Calculated properties

AM05 run on KMgBi (P4/nmm) finished: volume = 33.7 Å³/atom
rev-vdW-DF2 run on SnPtSe4 (P2/c), -1.6% uniaxial strain along [010] finished: volume = 24.1 Å³/atom
r²SCAN run on MoNiSi (F-43m) finished: volume = 14.5 Å³/atom
PET-OMat-S (machine-learned potential) run on M′-type NdTaO4, -1% biaxial strain in the (010) plane finished: volume = 13.4 Å³/atom [experiment: unstrained NdTaO4 (C2/c): volume 13.12 Å³/atom (diffraction)]
Stillinger-Weber (force field) run on ZnTe (P63mc), -1% uniaxial strain along [0001] finished: volume = 28.3 Å³/atom [experiment: unstrained ZnTe (F-43m): volume 28.08 Å³/atom (diffraction)]
PBEsol run on Gd2NClI2 (P-4m2) finished: volume = 25.8 Å³/atom
PBEsol run on Sb2O5 (P21/c), at 2.5 GPa finished: volume = 11.3 Å³/atom [experiment: Sb2O5 (C2/c) at ambient pressure: volume 11.37 Å³/atom (diffraction)]
r²SCAN run on YB3O6 (Ibam), -2.4% biaxial strain in the (100) plane finished: volume = 9.5 Å³/atom
r²SCAN run on InAlGa2N3P (Pm), -3% biaxial strain in the (001) plane finished: volume = 13.7 Å³/atom
PBE run on NbAs (P-6m2) finished: volume = 17.8 Å³/atom [experiment: NbAs (I41md): volume 17.39 Å³/atom (diffraction)]
MS2 run on InAlNAs (R3m) finished: volume = 17.2 Å³/atom
PBEsol run on PtSn4 (Ccce) finished: volume = 23.4 Å³/atom [experiment: volume 23.39 Å³/atom (diffraction)]
MACE-MPA-0 (machine-learned potential) run on NaCuLu2O4 (I-4m2) finished: volume = 12.9 Å³/atom
MACE-MPA-0 (machine-learned potential) run on LaFeSc2O6 (I-42m) (remark: not the ground state) finished: volume = 12.4 Å³/atom
PBE run on InGaNSb (Pmm2) finished: volume = 21.8 Å³/atom
PBEsol run on Mg3Zn2CdS3Se3 (P31m), +2.4% uniaxial strain along [0001] finished: volume = 23.6 Å³/atom